Computed values

Within r²SCAN+D3(BJ), the (11-20) SnSi2 surface (space group P3m1) (H-capped slab of thickness 4.1 Å) is found to have a VBM depth below vacuum of 5.17 eV.
Ga substituting for Bi (site 2 of 2) in a sheet of ScBi2SbTe6 (1 in 4) was studied in PBEsol (remark: doubtful), where its VBM depth below vacuum equals 5.08 eV.
Within PBE+D3(BJ), the (11-20) Cd2Hg2SeTe3 surface (space group R3m) (t_film = 4.6 Å) is found to have a VBM depth below vacuum of 5.26 eV.
Within r2SCAN, a 2D sheet of ordered Mo0.5W0.5S2 (space group C2/m) (2 ML) is found to have a VBM depth below vacuum of 5.54 eV.
Within PBE+D3, the (0001) β-trisilicon tetranitride surface (t_film = 7.2 Å) is found to have a VBM depth below vacuum of 5.72 eV.
the (100) ordered Si0.5Ge0.5 surface (space group Pmna) (H-capped slab of thickness 7.9 Å) was studied in LDA, where its VBM depth below vacuum equals 4.73 eV.
A (100) slab of rutile (titanium(IV) oxide) (t_film = 9.3 Å) was studied in optB86b-vdW, where its VBM depth below vacuum equals 7.86 eV. As measured, TiO2 (P42/mnm) has an ionisation energy of 7.67 eV (single crystal, (110) face, UPS work function plus XPS valence-band edge).
Within PW91, the (001) Na3HF2 surface (space group C2/m) (t_film = 12.7 Å) is found to have a VBM depth below vacuum of 4.70 eV.
A slab cut parallel to the (11-20) plane of caesium hexafluorobismuthate (~8 Å thick) was studied in PBEsol, where its VBM depth below vacuum equals 9.65 eV.
Within PBE, a slab cut parallel to the (11-20) plane of GaAlSbBi (slab thickness of about 9 Å, indexed in the ordered cell, Bi atoms nearest the surface replaced with P) is found to have a VBM depth below vacuum of 4.75 eV.
Within PBE, the (110) zinc-blende indium mononitride surface (t_film = 3.6 Å) is found to have a VBM depth below vacuum of 5.45 eV.
the (11-20) ordered Mg0.5Zn0.5O surface (space group R3m) (t_film = 8.2 Å) was studied in LDA, where its VBM depth below vacuum equals 5.95 eV.
The (11-20) surface of InGaMgO4 (space group R3m) (5.0 Å film) was studied in r2SCAN, where its VBM depth below vacuum equals 6.03 eV.
Within HSE06@PBE, a sheet of GeSSe (remark: doubtful) is found to have a VBM depth below vacuum of 6.09 eV.
Within r2SCAN, the (100) ferroelectric sodium nitrite surface (t_film = 8.9 Å) is found to have a VBM depth below vacuum of 5.71 eV.
The (100) surface of LiLaTiO4 (space group P4/nmm) (9.4 Å film) was studied in PBE, where its VBM depth below vacuum equals 4.96 eV.
the (010) GeSi2N4 surface (space group P21/m) (t_film = 4.4 Å) was studied in HSE06, where its VBM depth below vacuum equals 6.66 eV.
Within PBE+D3(BJ), a 2D sheet of ordered GaTe0.5Se0.5 (space group R3m) (number of layers: 1) (remark: doubtful) is found to have a VBM depth below vacuum of 5.06 eV.
the (010) ordered MgSe0.75Te0.25 surface (space group Cm) (t_film = 10.7 Å) was studied in PBEsol, where its VBM depth below vacuum equals 5.96 eV.
the (11-20) InAlO3 surface (space group R3c) (t_film = 10.3 Å) was studied in PBE+D3, where its VBM depth below vacuum equals 6.60 eV.
Within r²SCAN+rVV10, a 2D sheet of antimony tritelluride (space group R-3m) (2 ML) is found to have a VBM depth below vacuum of 4.71 eV.
the (100) ordered Cs0.5Na1.5O surface (space group C2/m) (t_film = 13.4 Å) was studied in PBEsol, where its VBM depth below vacuum equals 2.84 eV.
Within r2SCAN, the (10-10) 2H-zinc monoselenide surface (t_film = 3.5 Å) is found to have a VBM depth below vacuum of 5.96 eV. In the lab, ZnSe (phase not stated) shows an ionisation energy of 6.82 eV (photothreshold).
Within r2SCAN, the (11-20) KCaCO3F surface (space group P-6m2) (t_film = 10.3 Å) is found to have a VBM depth below vacuum of 6.00 eV.